{"compound": "BaAlGeH", "space_group": "P3m1", "system": "+2% isotropic strain within the (0001) plane", "method": "CHGNet 0.3.0+D3(BJ) (machine-learned potential)", "volume [Å³ per atom]": 21.0, "experiment": "unstrained BaAlGeH (P3m1): volume = 21.32 Å³/atom (300 K, diffraction)"}
{"compound": "YScGaN₃", "space_group": "P3m1", "method": "PET-OMat-S+D3(BJ) (machine-learned potential)", "lowest optical phonon at the zone centre (negative if imaginary) [cm⁻¹]": 91.51}
{"compound": "Ti₂CuAl", "space_group": "P4/mmm", "method": "r2SCAN", "elastic constant C13 [GPa]": 112.2, "elastic constant C33 [GPa]": 175.2, "elastic constant C44 [GPa]": 102.6, "Drude plasma energy (mean over directions) [eV]": 3.709, "Drude plasma energy (in the basal plane) [eV]": 3.990, "Drude plasma energy (along c) [eV]": 3.070}
{"compound": "Li3Al2", "space_group": "R-3m", "system": "on the lattice of Li3In2", "method": "PBE", "density of states within about 0.2 eV of the Fermi level [states/eV per atom]": 0.222}
{"compound": "NaI", "space_group": "Fm3̄m", "system": "at a pressure of 1 GPa", "method": "PBEsol", "mean electron effective mass [electron masses]": 0.25}
{"compound": "Ni₃In₂S₂", "space_group": "R3̄m", "method": "PBE", "formation energy [eV per atom]": -0.42}
{"compound": "TaAgCo₂", "space_group": "P4/mmm", "method": "PBE", "bulk modulus [GPa]": 206}
{"compound": "ScAuGe", "space_group": "P6₃mc", "system": "-1.5% isotropic strain within the (0001) plane", "method": "PBEsol", "remark": "doubtful", "density of states within about 0.2 eV of the Fermi level [states/eV per atom]": 0.181}